DFT results

AgAl<sub>6</sub> (100) [C2/m], 8.7 Å thick | DFT-PBE (remark: doubtful: it includes the strain energy of another functional's geometry) | γ<sub>surf</sub>: 0.98 J/m²
niobium monophosphide (110) [I4<sub>1</sub>md], 7.0 Å thick | DFT-PBEsol | workfunction: 3.99 eV
FeVO<sub>3</sub> [R3c] | PET-OMat-S (machine-learned potential) | V/N: 10.5 Å^3/atom
zinc-blende ZnS (110), 11.4 Å thick | DFT-PBE | CBM depth below vacuum: 3.61 eV [expt.: electron affinity 3.8 eV ((110) face, photoemission ionisation energy minus band gap)]